DFT-r2SCAN predicts that trigonal InLi$_{2}$Te$_{2}$ (#164) has a density of 4.85 g/cm³, an energy above competing phases of 141 meV/atom, a cohesive energy of 2.79 eV/atom and a states at Fermi level of 0.36 per eV per atom.

an estimate of Ce³⁺'s light (r2SCAN+U ΔSCF and a learned potential's force constants) gives Y2Be2SiO7 (P-421m) an estimated Stokes shift of Ce³⁺ of 0.17 eV and an estimated width of each of Ce³⁺'s two emission bands at 300 K of 182 meV.

DFT-r2SCAN gives a neutral missing Ni atom (v$_{\mathrm{Ni}}$) in orthorhombic AlPd$_{4}$Ni (#65) (Ni-rich regime) a formation energy of 0.60 eV.

r2SCAN+rVV10 gives cubic CdTe$_{2}$ (#205) a binding energy of a hydrogen-like donor of 10.1 meV, an orbital radius of a hydrogen-like donor of 33.8 Å and a static permittivity that screens a point charge of 21.0.

DFT-r2SCAN predicts that orthorhombic Ta$_{3}$Ga$_{3}$Pb$_{2}$Ba$_{4}$O$_{18}$ (#44) has a net magnetic moment of 0.00 μB per atom.

r2SCAN+rVV10 gives cubic MoKO$_{3}$ (#221) a shear modulus of 133 GPa and a Young's modulus of 330 GPa.

DFT-r2SCAN gives orthorhombic RuCaO$_{4}$ (#60) a bulk modulus of 86 GPa.

DFT-r2SCAN predicts that the (110) surface of IrSe2 (Pa-3) has a surface energy of 0.48 J/m².

DFT-r2SCAN gives rhombohedral ordered Ba$_{0.2}$Sr$_{0.8}$O (#166) a shear modulus of 48 GPa and a Young's modulus of 122 GPa.

LDA against the same mixture relaxed again gives tetragonal SnHgK$_{2}$S$_{4}$ (#121) (compare: mixture) an energy in LDA above the mixture of its competing phases of -14 meV per atom.

DFT-r2SCAN predicts that monoclinic InBeSiN$_{3}$ (#9) has a shear modulus of 120 GPa and a Young's modulus of 298 GPa.

DFT-r2SCAN predicts that rhombohedral ordered Sr$_{0.5}$Ca$_{1.5}$PI (#166) has a density of 3.48 g/cm³, an energy above competing phases of 13 meV/atom and a cohesive energy of 3.80 eV/atom.

DFT-HSE06 gives triclinic Bi$_{7}$Ba$_{5}$O$_{18}$ (#1) a computed least direct gap of 1.31 eV.

DFT-r2SCAN gives cubic Au$_{3}$Li (#221) a volume of 16.3 Å³ per atom. When Au3Li (Pm-3m) is measured, the volume is 15.68 Å³/atom (diffraction).

DFT-HSE06 gives hexagonal ordered W$_{0.5}$Mo$_{0.5}$Se$_{2}$ (#187) a computed least direct gap of 1.68 eV. When W0.5Mo0.5Se2 (alloy, P63/mmc) is measured, the smallest direct gap is 1.6 eV (80 K, reflectance).

DFT-r2SCAN predicts that PrCo2P2 (I4/mmm) has a volume of 15.4 Å³ per atom.

r2SCAN+rVV10 gives Rb2NaRuBr6 (I4/m) (remark: the magnetic order is undecided) a largest atomic moment of 0.78 μB, a magnetisation of 0.00 T and a lead of parallel spins over the best other order of 0.0 meV per magnetic atom.

DFT-r2SCAN predicts that triclinic Ir$_{2}$Rh$_{5}$Ta$_{4}$Hf$_{2}$Sb$_{7}$ (#1) has a formation energy of -0.72 eV per atom.

DFT-r2SCAN predicts that inverse spinel magnesium ferrite (#74) has a density of 4.57 g/cm³, an energy above competing phases of -20 meV/atom and a cohesive energy of 5.28 eV/atom. In the lab, MgFe2O4 (spinel, Fd-3m) shows a density of 4.52 g/cm³ (given as specific gravity).

DFT-r2SCAN predicts that rhombohedral ScKTe$_{2}$ (#166) has a net magnetic moment of 0.00 μB per atom.

DFT-r2SCAN predicts that the (210) face of ε-dititanium nitride has a work function of 3.92 eV.

DFT-r2SCAN gives the (001) face of tetragonal Nb$_{4}$Hf$_{2}$Ba$_{4}$O$_{13}$ (#139) a work function of 1.29 eV.

r2SCAN+rVV10 gives the (110) face of tetragonal AcSi$_{2}$ (#131) a surface energy of 0.94 J/m².

r2SCAN+rVV10 gives trigonal Ga$_{2}$Li$_{5}$C$_{12}$ (#164) a formation energy of -0.09 eV per atom.

r2SCAN+rVV10 predicts that the (100) face of orthorhombic MgY$_{2}$Te$_{4}$ (#62) has a surface energy of 0.57 J/m².

DFT-r2SCAN gives hexagonal Rb$_{2}$Si$_{4}$O$_{9}$ (#176) a computed least direct gap of 5.94 eV.

DFT-r2SCAN predicts that tetragonal CuSc$_{2}$Si$_{2}$ (#127) has a bulk modulus of 109 GPa.

r2SCAN+rVV10 predicts that the (001) face of tetragonal AlZn$_{2}$Mg$_{4}$LiO$_{8}$ (#139) has a surface energy of 1.18 J/m².

DFT-r2SCAN gives Ni3Ta7O20 (Cmm2) a shear modulus of 88 GPa and a Young's modulus of 231 GPa.

DFT-r2SCAN gives cubic ordered Li$_{3}$OI$_{0.25}$Cl$_{0.75}$ (#229) a bulk modulus of 54 GPa.

DFT-r2SCAN gives triclinic Na$_{3}$H$_{5}$Se$_{4}$O$_{16}$ (#2) a density of 3.07 g/cm³, an energy above competing phases of 1 meV/atom and a cohesive energy of 3.57 eV/atom.

r2SCAN+rVV10 predicts that the (101) surface of AgMg2AlSe4 (I-42m) has a surface energy of 0.64 J/m².